First-principles data

At the GGA-PBEsol level, 2H-CuAlO2 in P63/mmc shows a cell volume per atom of 9.9 Å^3/atom. Experimentally, it has a volume of 9.99 Å³/atom (diffraction).